crystal	symmetry	case	method	remark	volume per atom [A^3/atom]	measured
Cu2InGaSe2Te2	C2, monoclinic	(001) in-plane biaxial strain of +3%	PET-OMAD-S (machine-learned potential)	-	26	-
Cu3Zn2Sb	P-3m1	-	r2SCAN+SOC	-	15	-
HgSe	P3221, trigonal	-	HSE06	-	29	HgSe (F-43m): volume 28.15 Å³/atom (diffraction)
LaPdP	F-43m, cubic	-	AM05	-	22	-
Sn2Ge7CSi2	P1, triclinic	-	SevenNet-0 (machine-learned potential)	-	22	-
Sr2NbO4	I4/mmm	-1% uniaxial strain along [110]	MACE-MPA-0 (machine-learned potential)	-	15	-
LaCo2SbAs	Fmm2, orthorhombic	-	SevenNet-0 (machine-learned potential)	-	19	-
Zr2CuHg	P4/mmm, tetragonal	-	r2SCAN	-	19	-
V3Mo3Ge2	R32, rhombohedral	-	MACE-MPA-0 (machine-learned potential)	-	14	-
WCu3	Pm-3m	-	PBEsol	-	13	-
ferroelectric LiNbO3	R3c	-	r2SCAN	-	11	volume 10.62 Å³/atom (diffraction)
MnPd5	P-62m, hexagonal	-	PBEsol	not the ground state	14	-
CdO	R3m, rhombohedral	-	r2SCANh	-	16	CdO (Fm-3m): volume 12.95 Å³/atom (diffraction)
LaIn2Al	P4/mmm, tetragonal	-	vdW-DF2	-	29	-
kesterite-type MgCu2SnSe4	-	-	PBEsol	-	24	-
Ni2In	Fd-3m, cubic	-	MACE-MPA-0 (machine-learned potential)	-	14	Ni2In (P63/mmc): volume 12.97 Å³/atom (diffraction)
Cd3Zn3S4Se2	P3m1	-	PBEsol	-	23	-
CaMnSi2O6	R-3, rhombohedral	under uniaxial strain of -2% in the [11-20] direction	PBEsol	-	12	unstrained CaMnSi2O6 (C2/c): volume 11.48 Å³/atom (diffraction)
WCo3Al2	P4/mmm	-0.75% biaxial strain in the (001) plane	EAM (force field)	doubtful: it relaxed to a cell whose proportions differ from the given one's by over 8%	14	-
Mg2GaAsN4	Pmn21, orthorhombic	-	r2SCAN	-	12	-
Mo4STe7	P3m1, trigonal	-	r2SCAN+rVV10	-	25	-
YGe2	I4/mmm	-	r2SCAN	-	23	-
Cd4SSe2Te	P-4m2, tetragonal	-	PBEsol	-	29	-
ZnGa2Te4	P-42m, tetragonal	-	AM05	-	30	-
Y3LuGaB3	Cm, monoclinic	-	PBEsol	-	18	-
YPO2S	P3m1, trigonal	-	MACE-MPA-0+D3(BJ) (machine-learned potential)	doubtful: it relaxed to a cell whose proportions differ from the given one's by over 8%	15	-
ZnPS3	C2/m	-	HSE06+D3(BJ)	-	19	-
SiC	Imm2, orthorhombic	(100) in-plane biaxial strain of +1.6%	PBEsol	-	11	unstrained SiC (R3m): volume 10.33 Å³/atom (diffraction)
beta-GaN	-	-	PET-MAD-S 1.6 (machine-learned potential)	-	11	GaN (P63mc): volume 11.52 Å³/atom (diffraction)
BSiPN4	R3	-	HSE06	-	12	-
Rb2AgRhF6	Fm-3m, cubic	-	BLYP	-	18	-
Mo2WAl9	Fmmm, orthorhombic	-	r2SCAN	-	15	-